DFT results

ZnS (zinc sulphide) (space group P3m1, No. 156), -0.5% isotropic strain within the (10-10) plane by DFT (PBEsol) (remark: without LO-TO splitting) -> top optical phonon 341 cm-1; vs observed: unstrained ZnS (F-43m): highest zone-centre phonon = 277 cm⁻¹ (Raman scattering at room temperature)
ordered Mg0.75Hg0.25O (space group C2/m, No. 12) by DFT (PBEsol) (remark: without LO-TO splitting) -> top optical phonon 538 cm-1
ZnCuGe (space group F-43m, No. 216), using the AuZnGe cell parameters by HSE06 hybrid DFT (remark: without LO-TO splitting) -> top optical phonon 138 cm-1
Pd2CuMg (space group P4/mmm, No. 123), using the MgPtPd2 cell parameters by DFT (PBEsol) (remark: without LO-TO splitting) -> top optical phonon 259 cm-1
ordered Cd0.75Zn0.25Se0.5Te0.5 (space group Amm2, No. 38) by DFT-LDA (remark: without LO-TO splitting) -> top optical phonon 190 cm-1
Sr2Nb2O7 (space group Cmc21) by r2SCAN meta-GGA (remark: without LO-TO splitting) -> top optical phonon 859 cm-1; vs observed: highest zone-centre phonon = 864.9 cm⁻¹ (300 K, Raman scattering)
PbBaS2 (space group Pm, No. 6), using the BaSnS2 cell parameters by r2SCAN meta-GGA (remark: without LO-TO splitting) -> top optical phonon 253 cm-1
InVO4 (space group I41/a) by vdW-DF3-opt1 (remark: without LO-TO splitting) -> top optical phonon 812 cm-1; vs observed: InVO4 (Cmcm): highest zone-centre phonon = 918 cm⁻¹ (Raman)
Ag2O3 (space group Fdd2), +3% uniaxial strain along [001], other dimensions held by HSE06 hybrid DFT (remark: without LO-TO splitting) -> top optical phonon 597 cm-1
In2Sc6O (space group Fm-3m, No. 225) by DFT (PBEsol) (remark: without LO-TO splitting) -> top optical phonon 425 cm-1
Ga2Ir4Cu3 (space group P-3m1, No. 164) by DFT (PBEsol) (remark: without LO-TO splitting) -> top optical phonon 236 cm-1
Zn2HgSSe2 (space group Cm, No. 8) by Stillinger-Weber (force field) (remark: without LO-TO splitting) -> top optical phonon 431 cm-1
BiCa4Te2Br (space group I4/mmm, No. 139), at a pressure of 0.5 GPa by DFT (PBEsol) (remark: without LO-TO splitting) -> top optical phonon 187 cm-1
PdAu (space group Pmmn, No. 59) by DFT (PBEsol) (remark: without LO-TO splitting) -> top optical phonon 195 cm-1
GaBa (space group R-3m, No. 166) by r2SCAN meta-GGA (remark: without LO-TO splitting) -> top optical phonon 208 cm-1
L12 Rh3Ta, [110] axis strained uniaxially by -2.4% by r2SCAN meta-GGA (remark: without LO-TO splitting) -> top optical phonon 253 cm-1
InZnAsS (space group R3m, No. 160) by DFT (PBEsol) (remark: without LO-TO splitting) -> top optical phonon 277 cm-1
CuPdSr2 (space group R3m, No. 160) by DFT (PBEsol) (remark: without LO-TO splitting) -> top optical phonon 201 cm-1
MgSO4 (magnesium sulfate) (space group I-4, No. 82), [001] axis strained uniaxially by -1% by r2SCAN meta-GGA (remark: without LO-TO splitting) -> top optical phonon 1126 cm-1; vs observed: unstrained MgSO4 (Pnma): highest zone-centre phonon = 1256 cm⁻¹ (powder, Raman spectroscopy)
AlB5P5As (space group Pm, No. 6), [010] axis strained uniaxially by +2% by r2SCAN meta-GGA (remark: without LO-TO splitting) -> top optical phonon 761 cm-1
GaAgMgTe3 (space group Cm, No. 8) by optPBE-vdW (remark: without LO-TO splitting) -> top optical phonon 252 cm-1
GaHg2AgS4 (space group I-42m, No. 121), -1% isotropic strain within the (001) plane by PET-OMat-S (machine-learned potential) (remark: without LO-TO splitting) -> top optical phonon 309 cm-1
Pd5Pt (space group Cmmm) by r2SCAN meta-GGA (remark: without LO-TO splitting) -> top optical phonon 216 cm-1
In2GaSbTe6 (space group Pm, No. 6) by r2SCAN+rVV10 (remark: without LO-TO splitting) -> top optical phonon 182 cm-1
InKSi (space group P-6m2, No. 187) by DFT (PBEsol) (remark: without LO-TO splitting) -> top optical phonon 321 cm-1
NbMoPd (space group P4/nmm) by DFT (PBEsol) (remark: without LO-TO splitting) -> top optical phonon 264 cm-1
SrCaAl (space group P4/nmm), on the lattice of SrCaZn by r2SCAN meta-GGA (remark: without LO-TO splitting) -> top optical phonon 215 cm-1
AgAlSe2 (space group P3m1), +1.5% uniaxial strain along [1-100] by r2SCAN meta-GGA (remark: without LO-TO splitting) -> top optical phonon 360 cm-1
InNbTa2 (space group P4/mmm, No. 123) by DFT (PBEsol) (remark: without LO-TO splitting) -> top optical phonon 232 cm-1
CaPdF5 (space group C2/c) by r2SCAN meta-GGA (remark: without LO-TO splitting) -> top optical phonon 594 cm-1
ordered In0.4Al0.6P (space group Imm2, No. 44) by GFN1-xTB (tight binding) (remark: without LO-TO splitting) -> top optical phonon 399 cm-1
Mo2Si3C5 (space group R3m, No. 160), [0001] axis strained uniaxially by -0.5% by SevenNet-l3i5 (machine-learned potential) (remark: without LO-TO splitting) -> top optical phonon 910 cm-1